When HfZr2SiO8 (P-4m2) (P = 16 GPa) is calculated with PBE, the theoretical smallest direct gap is 1.963 eV.
When InAuPdBi (F-43m) is calculated with PET-OMat-S (machine-learned potential), the volume is 22.0 Å³/atom.
When cubic SrTiO3 (Pm-3m) (+3% biaxial strain in the (001) plane) is calculated with PBEsol, the volume is 12.3 Å³/atom. Experiment gives unstrained SrTiO3 (Pm-3m) a volume of 11.91 Å³/atom (diffraction).
When TiWN (Cm) is calculated with LDA, the theoretical band gap is 0.00 eV.
We ran PET-MAD-S 1.6 (machine-learned potential) on TlGa3AlP5 (R3m) and found that its elastic constant C44 is 36.65 GPa, its Poisson's ratio (Hill average) is 0.262, its longitudinal speed of sound in a polycrystal is 5.335 km/s, its transverse speed of sound in a polycrystal is 3.030 km/s and its elastic Debye temperature is 359.8 K.
We ran PBE+D3(BJ) on TaWMo2Se8 (P3m1) (biaxially strained by -2% in the (0001) plane) and found that its lattice constant a is 3.251 Å, its lattice constant c is 25.58 Å, its density is 8.429 g/cm³, its mean distance to the nearest neighbour is 2.534 Å, its shortest distance from Mo to its first shell of neighbours is 2.522 Å and its longest distance from Mo to its first shell of neighbours is 2.523 Å.
When In2Sb2AlP5 (Cm) is calculated with PET-OMat-S (machine-learned potential) (remark: doubtful), the bulk modulus is 43 GPa.
We ran PBE on CoP (Pnma) (remark: doubtful: it includes the strain energy of another functional's geometry) and found that its formation energy is -0.59 eV/atom. In the lab, it shows a formation enthalpy of -125.6 kJ/mol, or -0.6509 eV/atom (298 K, relative to white phosphorus).